Crystal  Space group  System  Functional  Cell volume per atom [Å³/atom]  measured
W3Si4  I4/mmm  -  SevenNet-0 (machine-learned potential)  14  -
S5SeTi2Zr  Cm, monoclinic  -  rVV10  21  -
MoSi2-type PdTi2  I4/mmm, tetragonal  -  DFT-LDA  15  volume = 16.00 Å³/atom (diffraction)
YZr4O9  P1  -  r2SCAN+D3(BJ)  12  -
Fe2SiV  Fm-3m, cubic  external pressure of 7.5 GPa  r²SCAN  11  Fe2SiV (Fm-3m) at ambient pressure: volume = 11.15 Å³/atom (diffraction)
CaNa2Se4Si  I-42m, tetragonal  -  MACE-MPA-0 (machine-learned potential)  25  -
CsI2RbS6  Pm, monoclinic  -  HSE  35  -
spinel N4Si3  -  uniaxial strain ∥ [001]: +1.6%  MS0  8  unstrained N4Si3 (P63/m): volume = 10.39 Å³/atom (200 K, diffraction)
Br4Cl2Cs3Rb3  C2, monoclinic  -  r2SCAN+D3(BJ)  42  -
Co5Ge4NiPd2  Fmm2, orthorhombic  -  GGA-PBEsol  13  -
BaCdIn3  I-4m2, tetragonal  -  r²SCAN  29  -
CuNiCo4  F-43m  -  MACE-MPA-0 (machine-learned potential)  12  -
Al4Ga3N7  R3m, rhombohedral  -  r²SCAN  11  -
AgAl2CuO4  P-6m2, hexagonal  biaxially strained by -1.2% in the (0001) plane  LDA+U  10  -
HfSnO4  I-4m2  +1.6% biaxial strain in the (110) plane  PET-OMAD-S (machine-learned potential)  14  -
BiLaO4  I4_1/a, tetragonal  -  r²SCAN  15  -